Within DFT (PBE), the hexagonal TaN (10-10) surface (P63/mmc, hexagonal) (film 5.0 angstroms in thickness) is found to have a vacuum work function of 4.48 eV. As measured, TaN (phase not stated) has a work function of 4.3 eV (film, approximate, gate metal). Within HSE06 hybrid DFT, a neutral Bi-site vacancy (next to 4 Se and 2 Te) in a sheet of BiSbSeTe2 (20-atom simulation cell) (remark: doubtful) is found to have a vacuum work function of 5.54 eV. Within DFT (PBE), the tetragonal Ru2Al3 (001) surface (I4/mmm, tetragonal) (film 21.5 angstroms in thickness) is found to have a vacuum work function of 3.30 eV. Within revPBE, the cubic K2MoCl6 (111) surface (Fm-3m, cubic) (film 22.5 angstroms in thickness) is found to have a vacuum work function of 5.02 eV. the cubic ordered Cs0.5Rb0.5 (110) surface (Pm-3m, cubic) (film 8.1 angstroms in thickness) was studied in DFT-LDA, where its vacuum work function equals 0.95 eV. Within DFT (PBE), a thin film exposing the (11-20) face of CoFe (about 9 Å thick, with manganese in place of the outermost iron) (remark: doubtful: the cells may differ in a second way, such as a distortion that only some of them made, so their differences needn't come from the stated change) is found to have a vacuum work function of 3.83 eV. The (001) surface of CdO (Fm-3m) (18.8 Å film) was studied in optB86b-vdW, where its vacuum work function equals 5.06 eV. the orthorhombic CdIn (010) surface (Cmmm, orthorhombic) (film 11.8 angstroms in thickness) was studied in DFT (PBEsol), where its vacuum work function equals 4.07 eV. The (11-20) surface of Li3InGa (R3m) (4.5 Å film) was studied in DFT (PBE), where its vacuum work function equals 3.12 eV. Within DFT (PBEsol), the tetragonal IrPtCoAl3 (110) surface (P4mm, tetragonal) (film 6.1 angstroms in thickness) is found to have a vacuum work function of 4.95 eV. Within DFT (PBE), the rhombohedral NiAl (10-10) surface (R-3m, rhombohedral) (film 6.2 angstroms in thickness) is found to have a vacuum work function of 4.43 eV. Measurements on NiAl (Pm-3m) find a work function of 4.8 eV (single crystal, (110) face). Within HSE06 hybrid DFT, Sb incorporated on the S sublattice in a sheet of HfS2 (7.14% Sb-doped) is found to have a vacuum work function of 5.69 eV. the 2H-Au (0001) surface (film 4.8 angstroms in thickness) was studied in DFT (PBE), where its vacuum work function equals 5.44 eV. As measured, Au (Fm-3m) has a work function of 5.1 eV (approximate value). Within r2SCAN meta-GGA, a freestanding sheet of rhombohedral ScSbSe2Te (R3m, rhombohedral) (3L) (remark: doubtful) is found to have a vacuum work function of 6.29 eV. the orthorhombic In2Ga3N2As3 (100) surface (Imm2, orthorhombic) (film 5.8 angstroms in thickness) was studied in DFT (PBE), where its vacuum work function equals 4.52 eV. A freestanding sheet of rhombohedral Sc2SeTe2 (R-3m, rhombohedral) (2L) was studied in DFT-LDA, where its vacuum work function equals 5.36 eV. Within DFT (PBE), the tetragonal WSi2 (100) surface (I4/mmm, tetragonal) (film 8.1 angstroms in thickness) is found to have a vacuum work function of 4.98 eV. Experiment gives WSi2 (I4/mmm) a work function of 4.62 eV. A sheet of AlIn3Sb2Bi2 (Fmm2) (1 layer) was studied in PBE+D3(BJ) (remark: doubtful), where its vacuum work function equals 4.08 eV. The (10-10) surface of MoN (P63/mmc) (7.4 Å film) was studied in r2SCAN meta-GGA, where its vacuum work function equals 4.75 eV. In experiments on MoN (phase not stated), the work function is 5.33 eV (capacitor top electrode material). Within AM05, a thin film exposing the (010) face of TiSi2 (about 8 Å thick, with germanium in place of the outermost silicon) is found to have a vacuum work function of 4.46 eV. Within DFT-LDA, the monoclinic TiW2 (100) surface (C2/m, monoclinic) (film 7.8 angstroms in thickness) is found to have a vacuum work function of 3.96 eV. Within r2SCAN meta-GGA, the (001) surface of Ti2GeSi3 (P2/c) (6.4 Å film) is found to have a vacuum work function of 3.90 eV. Within DFT (PBEsol), a thin film exposing the (10-10) face of ZrGe (around 10 Å in thickness) is found to have a vacuum work function of 4.20 eV. Within HSE06 hybrid DFT, a thin film exposing the (001) face of ZrSi2 (around 9 Å in thickness) (remark: doubtful: this k-mesh is coarse for a metal) is found to have a vacuum work function of 4.32 eV. the orthorhombic Nb2CN (001) surface (Pmmn, orthorhombic) (film 18.8 angstroms in thickness) was studied in DFT (PBE), where its vacuum work function equals 3.19 eV. the rhombohedral Si3C (11-20) surface (R3m, rhombohedral) (film 6.6 angstroms in thickness) was studied in DFT (PBEsol), where its vacuum work function equals 4.81 eV. Within DFT (PBEsol), a thin film exposing the (100) face of WP (about 8 Å thick, with bismuth in place of the outermost phosphorus) is found to have a vacuum work function of 4.41 eV. the MoPt2-type VPt2 (001) surface (film 4.2 angstroms in thickness) was studied in DFT (PBE), where its vacuum work function equals 5.47 eV. Within r2SCAN meta-GGA, the orthorhombic IrPtSi2 (100) surface (Pmn21, orthorhombic) (film 5.3 angstroms in thickness) is found to have a vacuum work function of 4.92 eV. Within DFT (PBE), the fcc Cu (111) surface (film 10.3 angstroms in thickness) is found to have a vacuum work function of 4.81 eV. Experimentally, it has a work function of 4.9 eV (single crystal, (111) face, photoemission). Within DFT (PBE), the (010) surface of PtNiGe2 (Pmn21) (16.7 Å film) is found to have a vacuum work function of 4.63 eV. Within r2SCAN meta-GGA, the orthorhombic HfPtSi (010) surface (Pnma, orthorhombic) (film 5.9 angstroms in thickness) is found to have a vacuum work function of 4.61 eV.